Task: estimate the LDA result for trigonal Ag2 Lu1 Te4 Y1 (P-3m1) (superlattice with 2/2 periodicity) (remark: doubtful: it includes the strain energy of another functional's geometry).
Answer: formation energy from the elements -0.81 eV atom⁻¹

Task: estimate the HSE06 result for V<sub>2</sub>CSn MAX phase (remark: doubtful: it includes the strain energy of another functional's geometry).
Answer: formation energy from the elements -0.42 eV atom⁻¹

Q: What does PBEsol give for hexagonal Ag2 Ba1 Mg3 (P6/mmm)?
A: The formation energy from the elements is -0.20 eV atom⁻¹.

Task: estimate the optPBE-vdW result for cubic Al1 Fe3 (Pm-3n).
Answer: formation energy from the elements -0.15 eV atom⁻¹
In experiments on Al1 Fe3 (Fm-3m), the formation enthalpy is -78 kJ/mol (assessed experimental data).